| Formula | Space group | System | Method | Remark | Atomic volume [Å3/atom] | experimental value |
|---|---|---|---|---|---|---|
| MgLaNO | Pmc21 | - | GGA-PBEsol | - | 16 | - |
| GaSb3As4 | P-3m1, no. 164 | - | HSE | - | 23 | - |
| Zn3In2Se6 | R3, no. 146 | - | PET-OMat-S+D3(BJ) (machine-learned potential) | - | 25 | - |
| Rh4NiAu | P4/mmm, no. 123 | - | r2SCAN+rVV10 | - | 14 | - |
| TlScF6 | R-3, no. 148 | - | GGA-PBEsol | doubtful: two programs disagree under PBEsol | 16 | - |
| IrAl2 | Fm-3m, no. 225 | - | r²SCAN | - | 17 | - |
| CaPdAlGe | R3m, no. 160 | - | rVV10 | - | 21 | - |
| MgYSiGe2 | P3m1, no. 156 | - | MACE-MPA-0 (machine-learned potential) | - | 22 | - |
| CdHg2TeSSe | P21, no. 4 | - | r²SCAN | - | 30 | - |
| ordered Hg0.2Cd0.8S0.2Se0.8 | R3m, no. 160 | - | r²SCAN | - | 28 | - |
| Sc2HfVO | P4/mmm | - | AM05 | not the ground state | 16 | - |
| Fe5Si | C2/m | - | SevenNet-l3i5 (machine-learned potential) | - | 11 | - |
| VRuCoSi3 | R3m, no. 160 | external pressure of 3 GPa | DFT-LDA | - | 13 | - |
| TiAg | Pmma, no. 51 | - | GGA-PBEsol | - | 16 | TiAg (P4/mmm): volume = 17.17 Å³/atom (diffraction) |
| ScSbS | P4/nmm, no. 129 | - | HSE | - | 22 | - |
| low cristobalite (silica) | - | +3% axial strain in the [001] direction | BKS (force field) | - | 14 | unstrained SiO2 (P41212): volume = 14.27 Å³/atom (diffraction) |